Formula  Symmetry  Case  Functional  Remark  V/N [Å^3/atom]  lab value
3R-TaS2  R3m  under biaxial strain of +1% in the (0001) plane  DFT (LDA)  -  18  unstrained TaS2 (Fmm2): volume = 35.06 Å³/atom (diffraction)
FeMnLu3Sb3O14  R-3m  -  PET-OMat-S (machine-learned potential)  not the ground state  12  -